Calculated properties

crystal & symmetry & case & method & remark & result & observed \\
\hline
BiTe2Br4 & P-1 & sheet, 1 layer & HSE06+D3 & - & mean distance to the nearest neighbour 2.743 Å; height between the outermost atoms 3.987 Å; lattice constant a 7.427 Å; lattice constant b 11.53 Å & - \\
calcium palladium aluminum silicide CaPdAlSi$_2$ & #119 & - & DFT (r2SCAN) & - & lattice constant a 4.081 Å; lattice constant c 10.53 Å; density 4.350 g/cm³; mean distance to the nearest neighbour 2.564 Å; shortest distance between two atoms 2.345 Å & - \\
rubidium rhodium fluoride Rb$_2$RhF$_6$ & #164 & neutral Li interstitial (Li$_{i}$), 27-atom cell & vdW-DF2 & - & net spin moment of the cell 2 μB; largest spin moment on one atom 0.644 μB & - \\
Mg-Ga-Al compound Mg$_3$Ga$_2$Al & - & film with its surfaces parallel to the (010) planes, about 7 Å thick ({001} on the underlying tetragonal axes) & DFT (r2SCAN) & - & density of states within about 0.2 eV of the Fermi level 0.386 states/eV per atom & - \\
spinel ZnCo$_2$O$_4$ & - & neutral Zn antisite on the Co site (ZnCo), 28-atom cell & DFT (r2SCAN) & - & net spin moment of the cell 1 μB; largest spin moment on one atom 0.254 μB & - \\
PtNi2 & C2/m & (010) surface, 7.3 Å film & hybrid DFT (HSE06) & doubtful & work function 4.6 eV & - \\
tungsten phosphide WP$_2$ & #12 & - & rMS-RPBEl & - & density of states within about 0.4 eV of the Fermi level 0.307 states/eV per atom & - \\
In$_3$N$_2$P & #36 & - & DFT (PBEsol) & - & lattice constant a 3.726 Å; lattice constant b 19.55 Å; lattice constant c 6.044 Å & - \\
HfNb$_3$CN$_2$ (100) surface & #44 & 11.0 Å film & r2SCAN+rVV10 & - & density of states within about 0.2 eV of the Fermi level 0.466 states/eV per atom & - \\
GdAgCu4 & F-43m & neutral Cu vacancy, 24-atom cell, from the pure elements & DFT (r2SCAN) & - & formation energy 1.0 eV & - \\
Ti2Nb3Ta2C7 & Cm & neutral Ta-on-Ti antisite (site 2 of 2), 42-atom cell & vdW-DF-cx & - & density of states within about 0.4 eV of the Fermi level 0.336 states/eV per atom & - \\
barium silver fluoride BaAgF$_6$ & #12 & - & SevenNet-0 (machine-learned potential) & doubtful & bulk modulus 51 GPa & - \\
Sr$_4$PSe$_2$ & #63 & - & TM & - & density of states within about 0.4 eV of the Fermi level 0.455 states/eV per atom & - \\
TiIrCoSi & F-43m & In substituting for Si, 1 in 8 & MACE-MPA-0+D3(BJ) (machine-learned potential) & not the ground state & substitution energy 1.1 eV & - \\
barium arsenide BaAs$_3$ & #14 & (010)-oriented surface, 15.7 Å film & hybrid DFT (HSE06) & - & work function 4.0 eV & - \\
TiCr2 & Fd-3m & Sc substituting for Ti, 1 in 8 & DFT (PBEsol) & - & density of states within about 0.4 eV of the Fermi level 0.729 states/eV per atom & - \\
eta-Ti$_3$N$_2$ (11$\bar{2}$0) surface & - & 8.9 Å film & DFT (PBEsol) & - & surface energy 2.9 J/m² & - \\
Al3GaP2Sb2 & Pm & - & SCAN & doubtful: it includes the strain energy of another functional's geometry & formation energy -0.4 eV per atom & - \\
Ru-Pt compound RuPt & #129 & neutral Ru antisite on the Pt site (RuPt), 36-atom cell & DFT (PBEsol) & - & density of states within about 0.4 eV of the Fermi level 0.974 states/eV per atom & - \\
BaCa2LaNi & P4/mmm & - & DFT (LDA) & - & density of states within about 0.4 eV of the Fermi level 1.024 states/eV per atom & - \\
gamma-GaSe & - & - & DSH & - & calculated widest gap near the Fermi level 2.184 eV; calculated gap between filled and empty levels 2.184 eV & band gap = 2.1 eV (Photoluminescence) \\
ScTiCu$_4$GaAl & #123 & - & r2SCAN+SOC & - & density of states within about 0.4 eV of the Fermi level 0.294 states/eV per atom & - \\
iridium palladium silicide IrPdSi$_2$ & #11 & (001)-oriented surface, 12.1 Å film & HISS & doubtful: it includes the strain energy of another functional's geometry & surface energy 2.2 J/m² & - \\
Sn$_3$AsTe$_2$ (001) surface & #12 & 19.7 Å film & WC & - & density of states within about 0.2 eV of the Fermi level 0.436 states/eV per atom & - \\
Pd3Ni5Ge4 & Pm & - & hybrid DFT (HSE06) & - & density of states within about 0.4 eV of the Fermi level 0.340 states/eV per atom & - \\
cadmium tin telluride Cd$_3$SnTe$_4$ & #121 & Sb substituting for Sn (SbSn), 1 in 4 & DFT (PBEsol) & doubtful & substitution energy 1.1 eV & - \\
chalcopyrite CuGaSe2 & I-42d & - & LAK & - & calculated widest gap near the Fermi level 0.892 eV; calculated gap between filled and empty levels 0.892 eV & band gap = 1.72 eV (chalcopyrite) \\
SrFe2P4 & I4/mmm & Cu substituting for Fe, 1 in 8 & hybrid DFT (HSE06) & doubtful: the average over energy may be far from the value at the Fermi level itself, and can even change the other way & density of states within about 0.4 eV of the Fermi level 0.346 states/eV per atom & - \\
ordered WSe$_{0.5}$Te$_{1.5}$ & #6 & 2D slab, 2 layers & r2SCAN+D3(BJ) & doubtful & work function 4.4 eV & - \\
Pb2OClI & C2/m & S substituting for O, 1 in 6 & hybrid DFT (HSE06) & - & calculated widest gap near the Fermi level 2.490 eV; calculated gap between filled and empty levels 2.490 eV & - \\
scandium bismuth selenide Sc$_5$Bi$_4$Se & #139 & - & MACE-MPA-0 (machine-learned potential) & - & lowest optical phonon at the zone centre (negative if imaginary) 35.43 cm⁻¹ & - \\
cesium strontium tin selenide Cs$_2$SrSn$_2$Se$_4$ & #12 & (010)-oriented surface, 6.3 Å film & DFT (PBEsol) & doubtful: the cells may differ in a second way, such as a distortion that only some of them made, so their differences needn't come from the stated change & surface energy 0.4 J/m² & - \\